Computed values

At the DFT (r2SCAN) level, GaNiV4C2 in #187 (remark: metallic, and in good metals electrons carry most of the heat) shows an electronic thermal conductivity by Wiedemann Franz at 300 K (PBEsol) of 16 W/(m K), a bulk over shear modulus of 1.83, a longitudinal sound speed of 7.41 km/s, a transverse sound speed of 4.17 km/s, a mean sound speed of 4.64 km/s, a Debye temperature of 616 K and a minimum lattice thermal conductivity of 1.7 W/(m K).

According to DFT (r2SCAN), Al4Mo2Y in #139 (remark: metallic, and in good metals electrons carry most of the heat) has an electronic thermal conductivity by Wiedemann Franz at 300 K of 31 W/(m K), a bulk over shear modulus of 1.51, a longitudinal sound speed of 7.03 km/s, a transverse sound speed of 4.17 km/s, a mean sound speed of 4.61 km/s, a Debye temperature of 532 K and a minimum lattice thermal conductivity of 1.3 W/(m K).

At the DFT (r2SCAN) level, Pt3YP in #107 (remark: metallic, and in good metals electrons carry most of the heat) shows an electronic thermal conductivity by Wiedemann Franz at 300 K of 31 W/(m K), a bulk over shear modulus of 2.78, a longitudinal sound speed of 4.49 km/s, a transverse sound speed of 2.21 km/s, a mean sound speed of 2.48 km/s, a Debye temperature of 286 K and a minimum lattice thermal conductivity of 0.74 W/(m K).

According to DFT (r2SCAN), 4H-gold in #194 (remark: metallic, and in good metals electrons carry most of the heat) has an electronic thermal conductivity by Wiedemann Franz at 300 K of 230 W/(m K), a bulk over shear modulus of 7.45, a longitudinal sound speed of 3.12 km/s, a transverse sound speed of 1.05 km/s, a mean sound speed of 1.20 km/s, a Debye temperature of 137 K and a minimum lattice thermal conductivity of 0.43 W/(m K). In the lab, Au (Fm-3m) shows a transverse speed of sound of 1200 m/s (293 K, hard-drawn) and a mean speed of sound of 1.362 km/s (Debye average of CRC Handbook measured speeds). In the lab, Au (fcc, Fm-3m) shows a Debye temperature of 170 K (298 K). In the lab, Au (phase not stated) shows a longitudinal speed of sound of 3.24 km/s (hard drawn, isotropic).

According to DFT (r2SCAN), AlZr2Sc in #119 (remark: metallic, and in good metals electrons carry most of the heat) has an electronic thermal conductivity by Wiedemann Franz at 300 K of 9.7 W/(m K), a bulk over shear modulus of 1.77, a longitudinal sound speed of 5.54 km/s, a transverse sound speed of 3.14 km/s, a mean sound speed of 3.49 km/s, a Debye temperature of 376 K and a minimum lattice thermal conductivity of 0.86 W/(m K).

At the DFT (r2SCAN) level, InCa in #221 (remark: metallic, and in good metals electrons carry most of the heat) shows an electronic thermal conductivity by Wiedemann Franz at 300 K of 35 W/(m K), a bulk over shear modulus of 1.85, a longitudinal sound speed of 3.79 km/s, a transverse sound speed of 2.12 km/s, a mean sound speed of 2.36 km/s, a Debye temperature of 231 K and a minimum lattice thermal conductivity of 0.48 W/(m K).

According to DFT (r2SCAN), Ag2EuSi2 in #139 (remark: metallic, and in good metals electrons carry most of the heat) has an electronic thermal conductivity by Wiedemann Franz at 300 K (PBEsol) of 61 W/(m K), a bulk over shear modulus of 1.67, a longitudinal sound speed of 4.59 km/s, a transverse sound speed of 2.65 km/s, a mean sound speed of 2.94 km/s, a Debye temperature of 326 K and a minimum lattice thermal conductivity of 0.76 W/(m K).

At the DFT (r2SCAN) level, Rh3SmC in #221 (remark: metallic, and in good metals electrons carry most of the heat) shows an electronic thermal conductivity by Wiedemann Franz at 300 K of 33 W/(m K), a bulk over shear modulus of 2.75, a longitudinal sound speed of 5.37 km/s, a transverse sound speed of 2.66 km/s, a mean sound speed of 2.98 km/s, a Debye temperature of 363 K and a minimum lattice thermal conductivity of 0.99 W/(m K).

According to DFT (r2SCAN), Pr2MoC2 in P42/mnm (remark: metallic, and in good metals electrons carry most of the heat) has an electronic thermal conductivity by Wiedemann Franz at 300 K of 6.5 W/(m K), a bulk over shear modulus of 1.92, a longitudinal sound speed of 5.34 km/s, a transverse sound speed of 2.96 km/s, a mean sound speed of 3.30 km/s, a Debye temperature of 375 K and a minimum lattice thermal conductivity of 0.91 W/(m K).

According to DFT (r2SCAN), Cu4Ho3Ge4 in #71 (remark: metallic, and in good metals electrons carry most of the heat) has an electronic thermal conductivity by Wiedemann Franz at 300 K of 35 W/(m K), a bulk over shear modulus of 1.45, a longitudinal sound speed of 4.82 km/s, a transverse sound speed of 2.89 km/s, a mean sound speed of 3.20 km/s, a Debye temperature of 369 K and a minimum lattice thermal conductivity of 0.89 W/(m K).

According to DFT (r2SCAN), half-Heusler NiMgSb (remark: metallic, and in good metals electrons carry most of the heat) has an electronic thermal conductivity by Wiedemann Franz at 300 K of 85 W/(m K), a bulk over shear modulus of 1.89, a longitudinal sound speed of 5.06 km/s, a transverse sound speed of 2.82 km/s, a mean sound speed of 3.14 km/s, a Debye temperature of 355 K and a minimum lattice thermal conductivity of 0.86 W/(m K).

According to DFT (r2SCAN), Ni4YP2 in #136 (remark: metallic, and in good metals electrons carry most of the heat) has an electronic thermal conductivity by Wiedemann Franz at 300 K of 15 W/(m K), a bulk over shear modulus of 2.15, a longitudinal sound speed of 6.41 km/s, a transverse sound speed of 3.44 km/s, a mean sound speed of 3.84 km/s, a Debye temperature of 489 K and a minimum lattice thermal conductivity of 1.4 W/(m K).

At the DFT (r2SCAN) level, Co2CaGeP in #107 (remark: metallic, and in good metals electrons carry most of the heat) shows an electronic thermal conductivity by Wiedemann Franz at 300 K of 37 W/(m K), a bulk over shear modulus of 1.32, a longitudinal sound speed of 5.88 km/s, a transverse sound speed of 3.61 km/s, a mean sound speed of 3.98 km/s, a Debye temperature of 481 K and a minimum lattice thermal conductivity of 1.2 W/(m K).

According to DFT (r2SCAN), ScLaSe2 in #166 (remark: metallic, and in good metals electrons carry most of the heat) has an electronic thermal conductivity by Wiedemann Franz at 300 K of 23 W/(m K), a bulk over shear modulus of 2.14, a longitudinal sound speed of 4.67 km/s, a transverse sound speed of 2.50 km/s, a mean sound speed of 2.80 km/s, a Debye temperature of 288 K and a minimum lattice thermal conductivity of 0.64 W/(m K).

According to DFT (r2SCAN), GaZr3N in #63 (remark: metallic, and in good metals electrons carry most of the heat) has an electronic thermal conductivity by Wiedemann Franz at 300 K of 22 W/(m K), a bulk over shear modulus of 1.58, a longitudinal sound speed of 6.38 km/s, a transverse sound speed of 3.74 km/s, a mean sound speed of 4.14 km/s, a Debye temperature of 478 K and a minimum lattice thermal conductivity of 1.2 W/(m K).

At the DFT (r2SCAN) level, Au2MgSc in #123 (remark: metallic, and in good metals electrons carry most of the heat) shows an electronic thermal conductivity by Wiedemann Franz at 300 K of 53 W/(m K), a bulk over shear modulus of 2.61, a longitudinal sound speed of 3.74 km/s, a transverse sound speed of 1.88 km/s, a mean sound speed of 2.11 km/s, a Debye temperature of 238 K and a minimum lattice thermal conductivity of 0.60 W/(m K).

According to DFT (r2SCAN), Sc3Sb2S in P-3m1 (remark: metallic, and in good metals electrons carry most of the heat) has an electronic thermal conductivity by Wiedemann Franz at 300 K of 18 W/(m K), a bulk over shear modulus of 1.62, a longitudinal sound speed of 5.33 km/s, a transverse sound speed of 3.10 km/s, a mean sound speed of 3.44 km/s, a Debye temperature of 362 K and a minimum lattice thermal conductivity of 0.80 W/(m K).

According to r2SCAN+rVV10, Rh2BaSb in #166 (remark: metallic, and in good metals electrons carry most of the heat) has an electronic thermal conductivity by Wiedemann Franz at 300 K (r2SCAN) of 22 W/(m K), a bulk over shear modulus of 2.60, a longitudinal sound speed of 3.72 km/s, a transverse sound speed of 1.88 km/s, a mean sound speed of 2.10 km/s, a Debye temperature of 216 K and a minimum lattice thermal conductivity of 0.50 W/(m K).

At the DFT (r2SCAN) level, TiAl7 in Fm-3m (remark: metallic, and in good metals electrons carry most of the heat) shows an electronic thermal conductivity by Wiedemann Franz at 300 K of 38 W/(m K), a bulk over shear modulus of 2.96, a longitudinal sound speed of 6.91 km/s, a transverse sound speed of 3.34 km/s, a mean sound speed of 3.75 km/s, a Debye temperature of 445 K and a minimum lattice thermal conductivity of 1.2 W/(m K).

At the DFT (r2SCAN) level, HfNb2N in P4/nmm (remark: metallic, and in good metals electrons carry most of the heat) shows an electronic thermal conductivity by Wiedemann Franz at 300 K of 19 W/(m K), a bulk over shear modulus of 3.34, a longitudinal sound speed of 5.25 km/s, a transverse sound speed of 2.43 km/s, a mean sound speed of 2.74 km/s, a Debye temperature of 330 K and a minimum lattice thermal conductivity of 0.92 W/(m K).

At the DFT (r2SCAN) level, GaZnZr4 in #97 (remark: metallic, and in good metals electrons carry most of the heat) shows an electronic thermal conductivity by Wiedemann Franz at 300 K of 13 W/(m K), a bulk over shear modulus of 2.15, a longitudinal sound speed of 5.03 km/s, a transverse sound speed of 2.70 km/s, a mean sound speed of 3.01 km/s, a Debye temperature of 330 K and a minimum lattice thermal conductivity of 0.78 W/(m K).

At the DFT (r2SCAN) level, cuprostibite (dicopper antimonide) (remark: metallic, and in good metals electrons carry most of the heat) shows an electronic thermal conductivity by Wiedemann Franz at 300 K of 78 W/(m K), a bulk over shear modulus of 2.54, a longitudinal sound speed of 4.28 km/s, a transverse sound speed of 2.17 km/s, a mean sound speed of 2.43 km/s, a Debye temperature of 287 K and a minimum lattice thermal conductivity of 0.75 W/(m K).

At the DFT (r2SCAN) level, Sc8Te in #189 (remark: metallic, and in good metals electrons carry most of the heat) shows an electronic thermal conductivity by Wiedemann Franz at 300 K of 7.3 W/(m K), a bulk over shear modulus of 1.39, a longitudinal sound speed of 5.67 km/s, a transverse sound speed of 3.43 km/s, a mean sound speed of 3.80 km/s, a Debye temperature of 389 K and a minimum lattice thermal conductivity of 0.83 W/(m K).

According to DFT (r2SCAN), TiTc in Pm-3m (remark: metallic, and in good metals electrons carry most of the heat) has an electronic thermal conductivity by Wiedemann Franz at 300 K of 90 W/(m K), a bulk over shear modulus of 2.98, a longitudinal sound speed of 6.19 km/s, a transverse sound speed of 2.98 km/s, a mean sound speed of 3.35 km/s, a Debye temperature of 406 K and a minimum lattice thermal conductivity of 1.1 W/(m K).

According to DFT (r2SCAN), RhYGe2 in #71 (remark: metallic, and in good metals electrons carry most of the heat) has an electronic thermal conductivity by Wiedemann Franz at 300 K of 20 W/(m K), a bulk over shear modulus of 2.24, a longitudinal sound speed of 5.12 km/s, a transverse sound speed of 2.71 km/s, a mean sound speed of 3.03 km/s, a Debye temperature of 339 K and a minimum lattice thermal conductivity of 0.83 W/(m K).

At the DFT (r2SCAN) level, Al6IrLa in #123 (remark: metallic, and in good metals electrons carry most of the heat) shows an electronic thermal conductivity by Wiedemann Franz at 300 K of 40 W/(m K), a bulk over shear modulus of 1.71, a longitudinal sound speed of 5.71 km/s, a transverse sound speed of 3.28 km/s, a mean sound speed of 3.64 km/s, a Debye temperature of 403 K and a minimum lattice thermal conductivity of 0.95 W/(m K).

According to DFT (r2SCAN), EuAg4In8 in I4/mmm (remark: metallic, and in good metals electrons carry most of the heat) has an electronic thermal conductivity by Wiedemann Franz at 300 K (PBEsol) of 28 W/(m K), a bulk over shear modulus of 3.13, a longitudinal sound speed of 3.18 km/s, a transverse sound speed of 1.51 km/s, a mean sound speed of 1.69 km/s, a Debye temperature of 178 K and a minimum lattice thermal conductivity of 0.43 W/(m K).

According to DFT (r2SCAN), HfNb2Mo in Immm (remark: metallic, and in good metals electrons carry most of the heat) has an electronic thermal conductivity by Wiedemann Franz at 300 K of 33 W/(m K), a bulk over shear modulus of 2.92, a longitudinal sound speed of 4.82 km/s, a transverse sound speed of 2.34 km/s, a mean sound speed of 2.63 km/s, a Debye temperature of 297 K and a minimum lattice thermal conductivity of 0.76 W/(m K).

According to DFT (r2SCAN), Ga2V3HfN2 in #156 (remark: metallic, and in good metals electrons carry most of the heat) has an electronic thermal conductivity by Wiedemann Franz at 300 K of 11 W/(m K), a bulk over shear modulus of 1.46, a longitudinal sound speed of 6.05 km/s, a transverse sound speed of 3.62 km/s, a mean sound speed of 4.01 km/s, a Debye temperature of 512 K and a minimum lattice thermal conductivity of 1.4 W/(m K).

According to DFT (r2SCAN), Rh6MoTa in #187 (remark: metallic, and in good metals electrons carry most of the heat) has an electronic thermal conductivity by Wiedemann Franz at 300 K of 50 W/(m K), a bulk over shear modulus of 2.00, a longitudinal sound speed of 6.10 km/s, a transverse sound speed of 3.34 km/s, a mean sound speed of 3.72 km/s, a Debye temperature of 458 K and a minimum lattice thermal conductivity of 1.2 W/(m K).

At the DFT (r2SCAN) level, Ni3PtSi4 in P21/m (remark: metallic, and in good metals electrons carry most of the heat) shows an electronic thermal conductivity by Wiedemann Franz at 300 K of 44 W/(m K), a bulk over shear modulus of 2.01, a longitudinal sound speed of 6.22 km/s, a transverse sound speed of 3.40 km/s, a mean sound speed of 3.79 km/s, a Debye temperature of 484 K and a minimum lattice thermal conductivity of 1.3 W/(m K).

According to DFT (r2SCAN), rock-salt HoSe in Fm-3m (remark: metallic, and in good metals electrons carry most of the heat) has an electronic thermal conductivity by Wiedemann Franz at 300 K (PBEsol) of 27 W/(m K), a bulk over shear modulus of 2.54, a longitudinal sound speed of 3.98 km/s, a transverse sound speed of 2.02 km/s, a mean sound speed of 2.27 km/s, a Debye temperature of 237 K and a minimum lattice thermal conductivity of 0.55 W/(m K).